{"formula": "Rh3Ir", "sg": "Pm-3m", "xc": "DFT-PBEsol", "cell volume per atom [Å³ per atom]": 14}
{"formula": "KN3", "sg": "R-3m", "xc": "DFT-PBEsol", "cell volume per atom [Å³ per atom]": 20, "experiment": "KN3 (I4/mcm): volume = 16.62 Å³/atom (diffraction)"}
{"formula": "Si2CSn", "sg": "Fmm2", "case": "+2.4% biaxial strain in the (001) plane", "xc": "DFT-r2SCAN", "cell parameter a [angstrom]": 3.765, "unit-cell parameter b [angstrom]": 9.166, "unit-cell edge length c [angstrom]": 8.934, "ρ [g/cm³]": 4.026, "mean nearest-neighbour (NN) spacing [angstrom]": 2.013, "minimum first-shell coordination distance d_min of Si [angstrom]": 1.934}
{"formula": "KNa2P", "sg": "R3m", "xc": "WC", "cell volume per atom [Å³ per atom]": 30}